DFT results

Crystal & Symmetry & System & measured & Functional & Remark & Top optical phonon [cm-1] \\
\hline
LiI & Fm-3m & -2% uniaxial strain along [001] & LiI (Fm-3m): highest zone-centre phonon = 144 cm⁻¹ (film, far-infrared transmission) & PBEsol & without LO-TO splitting & 205 \\
half-Heusler NiMgSb & F$\bar{4}$3m & - & - & LDA & without LO-TO splitting & 263 \\
MoSiC$_{2}$ & P$\bar{4}$m2 & - & - & SevenNet-0 (machine-learned potential) & without LO-TO splitting & 685 \\
CuBa$_{2}$O$_{2}$Cl & R$\bar{3}$m & +1.5% uniaxial strain along [0001] & - & PET-MAD-S 1.6 (machine-learned potential) & without LO-TO splitting & 647 \\
SiRuGe & P4/nmm & - & - & r2SCAN & without LO-TO splitting & 453 \\
vacancy-ordered double perovskite TiRb$_{2}$Cl$_{6}$ & - & - & - & PBEsol & without LO-TO splitting & 332 \\
In2GaN3 & Immm & - & - & MACE-MPA-0 (machine-learned potential) & without LO-TO splitting & 503 \\
gamma-AlTi & P4/mmm & at 2 GPa & - & PBE & without LO-TO splitting & 309 \\
B1 HfC & - & at 4 GPa & - & r2SCAN & without LO-TO splitting & 435 \\
TaNbN2 & Pmm2 & - & - & PBEsol & without LO-TO splitting & 588 \\
Janus SnSSe & P3m1 & +3% biaxial strain in the (0001) plane, other dimensions held & - & LDA & without LO-TO splitting & 286 \\
Ti$_{2}$TaC$_{2}$N & P$\bar{3}$m1 & - & - & PBEsol & without LO-TO splitting & 671 \\